Task: estimate the HSE06 result for TiMoCu<sub>2</sub> intermetallic (Imm2).
Answer: average volume per atom 13.8 Å³/atom

Task: estimate the SG4 result for CsYO2 (R-3m).
Answer: lowest zone-center optical phonon frequency (negative if imaginary) 54.33 1/cm

Task: estimate the PBEsol result for InAu2ZnGa (P3m1).
Answer: N(E) within ~0.2 eV of E<sub>F</sub> 0.339 states/eV per atom

Task: estimate the evGW@r2SCAN result for scandium indium gallium nitride (Sc<sub>3</sub>In<sub>2</sub>GaN<sub>6</sub>) (P3m1).
Answer: calculated bandgap energy 2.34 eV

Task: estimate the r2SCAN result for FeB-type MnB (Pnma) (remark: without LO-TO splitting).
Answer: top zone-centre optical mode 777 1/cm

Q: What does r2SCAN give for Cs<sub>2</sub>RuClBr<sub>5</sub> (I4mm)?
A: The average volume per atom is 34.4 Å³/atom.

Q: What does rVV10 give for SrMgAsI (R-3m)?
A: The bulk modulus B is 26 GPa.

Q: What does r2SCAN give for barium silver arsenide (Ba<sub>2</sub>AgAs) (Fm-3m)?
A: The ρ is 5.866 g cm⁻³, the average nearest-neighbor distance is 3.478 Å, the a-axis length is 8.031 Å and the mean distance between the barium site and the 8 closest atoms is 3.478 Å.

Task: estimate the TM result for ordered Zr<sub>4</sub>Al<sub>0.5</sub>In<sub>0.5</sub> (P4/m).
Answer: calculated bandgap energy 0.00 eV

Task: estimate the r2SCAN result for CaRhNiGa<sub>2</sub> intermetallic (I-4m2).
Answer: formation enthalpy -0.61 eV/atom

Task: estimate the HSE06 result for sodium silver lithium antimonide (NaAgLiSb) (P6<sub>3</sub>mc) (-0.5% equibiaxial strain in (0001)).
Answer: calculated bandgap energy 0.34 eV

Task: estimate the HSE06 result for CsPbCl<sub>3</sub> (cesium lead trichloride) (Cmcm).
Answer: average volume per atom 35.1 Å³/atom
In experiments on CsPbCl3 (Pm-3m), the volume is 35.22 Å³/atom (diffraction).

Q: What does PBEsol give for GaAlB2Sb4 (Pmm2)?
A: The formation enthalpy is 0.29 eV/atom.

Task: estimate the LDA+SOC result for Sc<sub>3</sub>Pt<sub>2</sub>Ga intermetallic (P4/mmm).
Answer: N(E) within ~0.2 eV of E<sub>F</sub> 0.571 states/eV per atom

Q: What does HSE06 give for BaSiF<sub>6</sub> (barium silicofluoride) (R-3m) (uniaxially strained by +1% along [0001])?
A: The lowest zone-center optical phonon frequency (negative if imaginary) is 35.59 1/cm.

Q: What does r2SCAN give for ordered Cd<sub>0.75</sub>Zn<sub>0.25</sub>Se (Amm2) (applied [010]–[100] shear of +1.2%)?
A: The lowest zone-center optical phonon frequency (negative if imaginary) is 34.04 1/cm.

Q: What does PET-OMat-S (machine-learned potential) give for bcc molybdenum (uniaxially strained by -1% along [110])?
A: The average volume per atom is 15.7 Å³/atom.
In experiments on unstrained Mo (Im-3m), the volume is 15.59 Å³/atom (diffraction).

Q: What does HSEsol give for VGe<sub>2</sub> (vanadium digermanide) (I4/mmm) (remark: without LO-TO splitting)?
A: The top zone-centre optical mode is 264 1/cm.

Task: estimate the PBEsol result for zirconium niobium nitride (ZrNbN<sub>2</sub>) (Pmma).
Answer: average volume per atom 11.1 Å³/atom

Task: estimate the optPBE-vdW result for WMoPt2 (Pmmm).
Answer: formation enthalpy -0.22 eV/atom

Q: What does HSE06 give for Ir<sub>2</sub>ZnAl intermetallic (P4/mmm) (remark: without LO-TO splitting)?
A: The top zone-centre optical mode is 374 1/cm.

Task: estimate the HSE06 result for α-PbBiVO<sub>5</sub> (ε = -1.5% along [001], all other strain components zero).
Answer: calculated bandgap energy 3.95 eV

Q: What does r2SCAN give for InGaPSb (R3m)?
A: The formation enthalpy is -0.24 eV/atom.

Task: estimate the SOGGA result for In<sub>3</sub>GaPSb<sub>3</sub> (Pm) (remark: without LO-TO splitting).
Answer: top zone-centre optical mode 289 1/cm

Task: estimate the HSE06 result for CsNaGe2F6 (Pm).
Answer: ρ 2.786 g cm⁻³, average nearest-neighbor distance 1.993 Å, a-axis length 5.264 Å, lattice constant b 6.521 Å, c-axis lattice parameter 7.403 Å and β (conventional cell) 103.2 °

Q: What does PBEsol give for Na<sub>2</sub>CdSiSeTe<sub>3</sub> (Cm) (remark: without LO-TO splitting)?
A: The top zone-centre optical mode is 404 1/cm.

Q: What does PBEsol give for PdRhIn2 (P4/mmm)?
A: The lowest zone-center optical phonon frequency (negative if imaginary) is 92.47 1/cm, the basal-plane resistivity due to electron-phonon scattering at room temperature is 17.62 μΩ cm, the phonon resistivity ρ<sub>ph</sub> parallel to c at room temperature is 11.59 μΩ cm, the electron-phonon coupling constant λ is 0.536 and the electron mean free path (EMFP) at room temperature is 10.99 nm.

Q: What does r2SCAN give for La<sub>2</sub>AgGa<sub>3</sub> intermetallic (P3m1)?
A: The N(E) within ~0.2 eV of E<sub>F</sub> is 0.260 states/eV per atom, the directionally averaged bare plasma frequency is 1.518 eV, the free-carrier plasma energy in the ab plane is 1.643 eV, the bulk resistivity × MFP, directional mean is 83.38 10⁻¹⁶ Ω m² and the resistivity–mean free path product in the basal plane is 72.76 10⁻¹⁶ Ω m².

Task: estimate the PBEsol result for NbAu (Cmme).
Answer: average volume per atom 17.1 Å³/atom

Q: What does HSE06 give for barium magnesium germanide (BaMg<sub>4</sub>Ge<sub>3</sub>) (P4/mmm)?
A: The N(E) within ~0.2 eV of E<sub>F</sub> is 0.074 states/eV per atom.

Task: estimate the PBEsol result for AgAu<sub>2</sub>TeSe<sub>3</sub>Cl (Cm).
Answer: CBM effective mass 0.42 m0

Q: What does r2SCAN+rVV10 give for Fe<sub>2</sub>BiSbO<sub>8</sub> (Immm) (remark: not the ground state)?
A: The formation enthalpy is -1.44 eV/atom.